| Formula | Space group | System | expt. | Functional | Conduction-electron plasma energy [eV] |
|---|---|---|---|---|---|
| Ba₅Bi₆O₁₈ | P1 | - | - | r2SCAN, from the optical spectrum | 2.43 |
| PdGaO₂ | R3̄m | - | - | r2SCAN, from the optical spectrum | 3.89 |
| Cu₁₁CoIn₄S₁₆ | P4̄m2 | wavelength: 555, thickness: 200 | - | r2SCAN+rVV10, from the optical spectrum | 2.74 |
| ScAl₅N₅ | P3m1 | - | - | r2SCAN, from the optical spectrum | 2.09 |
| FeCo₁₄Ge | P4/mmm | - | - | r2SCAN, from the optical spectrum | 4.66 |
| Na₆CaLaTe₂ | P4/nmm | - | - | r2SCAN, from the optical spectrum | 2.73 |
| Ba₅Sr₂La₆Mg₁₆Au₁₈Te₁₃ | P4/mmm | wavelength: 633, thickness: 10 | - | r2SCAN, from the optical spectrum | 3.97 |
| SrCu₂Ge₂ | I4/mmm | - | - | r2SCAN+rVV10, from the optical spectrum | 5.88 |
| Ca3YO4 | C2/m | - | - | r2SCAN, from the optical spectrum | 4.02 |
| B2 PdCu | Pm-3m | - | - | r2SCAN, from the optical spectrum | 6.04 |
| 1T-TaSe2 | P-3m1 | - | TaSe2 (P63/mmc): plasma energy = 0.746 eV (along c, from the spectral weight below 2,000 cm⁻¹, by infrared reflectivity, on a single crystal) | r2SCAN, from the optical spectrum | 4.61 |
| Mg₃Hf₂N₄ | R3̄m | - | - | r2SCAN, from the optical spectrum | 3.23 |